Co7Ge (space group Fm-3m) by SevenNet-l3i5 (machine-learned potential) => bulk modulus B0 164 GPa
WSTe (space group P2/m) by rVV10 => electronic density of states near the Fermi level (within about 0.2 eV) 0.393 states/eV per atom, Voigt–Reuss–Hill shear modulus 32.83 GPa, Young's modulus (Voigt–Reuss–Hill average) 79.98 GPa, polycrystalline Poisson's ratio ν (Hill average) 0.218
beta-WB, (001) in-plane biaxial strain of -1.2% by r²SCAN => lattice parameter a 3.124 angstrom, lattice parameter b 8.349 angstrom, lattice parameter c 3.130 angstrom, ρ 15.84 g/cm^3, average distance from each atom to its closest neighbor 2.096 angstrom, distance from tungsten to the closest atom in its first coordination shell 2.316 angstrom; vs experimental value: WB (Cmcm): a = 3.135, b = 8.454, c = 3.066 Å (on the paper's own axes); unstrained WB (β, Cmcm): density = 16 g/cm³
WRh2MnO8 (space group Cmmm), (100) in-plane biaxial strain of -2.4% by GGA-PBEsol => calculated Eg 0.00 eV
NdKSe2 (space group R-3m) by GGA-PBEsol (remark: not the ground state) => enthalpy of formation -1.71 eV/atom
Fe3WSi2 (space group P4/mmm) by r²SCAN => mean atomic volume 11.1 Å³ per atom
GeS (space group P21/m) by rev-vdW-DF2 (remark: doubtful: two programs disagree under rev-vdW-DF2) => bulk modulus B0 15 GPa; vs experimental value: GeS (alpha-SnS type, Pnma): bulk modulus = 40.7 GPa
V2HfC2 (space group R-3m) by r²SCAN => enthalpy of formation -0.71 eV/atom